According to r²SCAN, Na3LuO2F2 (space group R-3m) has a crystal density of 5.15 g/cm3, an energy above the lowest-energy combination of other phases of 2 meV per atom and a cohesive energy per atom of 4.88 eV per atom.
According to rev-vdW-DF2, mercury oxide (space group P63mc) has an average volume per atom of 18 A^3/atom. Measurements on HgO (Imm2) find a volume of 16.13 Å³/atom (diffraction).
According to HSE, magnesium dihydride (space group Pa-3) has a computed band-gap energy of 3.6 eV.
At the r²SCAN level, LaPt2Si2 (space group P4/nmm) shows a computed band-gap energy of 0.0 eV. When LaPt2Si2 (P4/nmm) is measured, the band gap is 0 eV (a metal, no gap).
At the r²SCAN level, Cs2SrO2 (space group Ibam) shows a magnetic moment per atom of 0.0 μ_B/atom.
According to derived from perturbation theory for the dielectric response (r²SCAN), 2H-MoS2 (space group P63/mmc) has a greatest of the three principal refractive indices of 3.84 and a mean Born dynamical charge on Mo of -0.70 e.
At the an independent-particle absorption spectrum (r²SCAN, shifted to HSE06's gap) level, niobium oxydibromide (space group P-1) (remark: by direct transitions alone, 0.32 eV above the indirect gap) shows a photon energy at α = 1 × 10⁴ cm⁻¹ of 2.01 eV.
At the HSE level, ordered K0.5Li2.5Sb (space group R-3m) shows a computed minimum direct band gap of 1.58 eV.
According to GGA-PBEsol, Li3Sn2 (space group I4/mmm) has a crystal density of 4.51 g/cm3 and a N(E_F) of 0.33 per eV per atom.
According to r²SCAN+rVV10, KNa2CuO2 (space group C2/m) has a magnetic moment per atom of 0.0 μ_B/atom.
According to r²SCAN, BaMgSn2 (space group Cmcm) has a magnetic moment per atom of 0.0 μ_B/atom.
According to r²SCAN, ordered Mg2.5Hg0.5Ga1.5Al0.5 (space group R3m) has a magnetic moment per atom of 0.0 μ_B/atom.
According to r²SCAN, Yb4Pd7Ge6 (space group Im-3m) (remark: the magnetic order is undecided) has a maximum local magnetic moment of 0.24 Bohr magnetons, a μ_0M of 0.04 T, an absolute spin polarisation at the Fermi level of 65 % and an energy change from FM to the most stable non-FM ordering of 0.0 meV per magnetic atom.
According to r²SCAN+rVV10, ordered SiI0.5Br0.5 (space group P3m1) has a computed band-gap energy of 0.9 eV.
According to r²SCAN+rVV10, from the Fermi surface, Li2Al (space group Cmcm) has a mean plasma frequency of 5.31 eV.
At the r²SCAN, initial state alone level, ZnTiH2Se4 (space group P-1) (element: Se) shows a mean initial-state Se 3d5/2 core-level binding energy of 53.04 eV and a site-to-site spread (max − min) of Se 3d5/2 binding energies in the initial-state approximation of 1.52 eV.